Calculations on Ag2PtF6 in R-3 (+2.25% shear strain between [1-100] and [0001]) with DFT-PBEsol (remark: without LO-TO splitting) yield an ω_max(Γ) of 555 cm^-1. Calculations on Ca2GeO4 in Ama2 with DFT-PBEsol yield an atomic volume of 13 Å^3/atom. When Ca2GeO4 (Pnma) is measured, the volume is 14.46 Å³/atom (295 K, diffraction). With hybrid DFT (HSE06), we obtain for Li2Sr2BrCl5 in P1 (on the lattice of Li2Ca2BrCl5) (remark: without LO-TO splitting) an ω_max(Γ) of 304 cm^-1. Calculations on AsAuKRb in P21/m (-2.25% biaxial strain parallel to (010), zero out-of-plane strain) with DFT (r2SCAN) yield a frequency of the lowest Γ-point optical mode (negative values denote imaginary frequencies) of 43.62 cm^-1. Calculations on Zn5S2Te3 in I-4m2 with PBEsol+D3(BJ) yield an electron effective mass m* of 0.11 m0. With rSCAN, we obtain for HfPdSi2Ta in Cm a computed band gap E_g of 0.0 eV. With WC, we obtain for AlB4N5 in R3m (remark: doubtful: it includes the strain energy of another functional's geometry) a formation energy of -1.4 eV per atom. With rVV10, we obtain for SnBi2S2Te2 in R3m an atomic volume of 31 Å^3/atom. Calculations on GaMoO3 in P21/m with DFT-PBEsol (remark: not the ground state) yield a formation energy of -1.5 eV per atom. With DFT-PBEsol, we obtain for La2Zn2Zr3 in R3m a C33 of 102.7 GPa, a C44 of 24.80 GPa, a ν_H of 0.303, a longitudinal wave velocity of the polycrystalline aggregate of 3.946 km/s, a transverse elastic wave velocity in the polycrystal of 2.099 km/s and a Θ_D (elastic) of 243.3 K. Calculations on AuInSeTe in P1 with DFT (r2SCAN) yield a computed band gap E_g of 1.1 eV. Calculations on HfS3Se3V2 in P3m1 with r2SCAN+D3(BJ) yield a formation energy of -1.2 eV per atom.